formula; space group; experiment; method; formation energy per atom [eV per atom]
Cs5B2C4; C2221; -; r2SCAN+rVV10; 0.03
monoclinic CsC8Te; P21/c; -; r2SCAN+rVV10; -0.16
CaNb2Se4; Pbcm; -; r2SCAN+rVV10; -1.39
trigonal HgGaIO6; P-31c; -; r2SCAN+rVV10; -0.88
monoclinic rubidium zinc bromide; P21/m; -; r2SCANh; -1.68
orthorhombic K2Zn(N3)N; Pbam; -; r2SCAN+rVV10; -0.14
monoclinic Pb8Ti15TcO39N; Cm; -; r2SCANh; -2.70
rhombohedral Ag2Cd2P3S9; R32; -; DFT-HSE06; -0.42
K2Pt2Te; Fmmm; -; r2SCAN+rVV10; -0.35
cubic Li3La3W2O12; Ia-3d; -; DFT-r2SCAN; -2.99
Sb2As2Te3; P-3m1; -; r2SCAN+rVV10; 0.02
rhombohedral Sr7Bi2O12; R32; -; DFT-HSE06; -2.23
rhombohedral TlIn11Th2(BO3)14; R-3; -; DFT-r2SCAN; -2.42
PtMo15O47; P1; -; DFT-r2SCAN; -1.96
příbramite (copper antimony diselenide); -; formation enthalpy = -98.49 kJ/mol, or -0.2552 eV/atom (powder, 298 K, EMF); DFT-r2SCAN; -0.25
CaNi2O4; Pbcm; -; DFT-HSE06; -1.64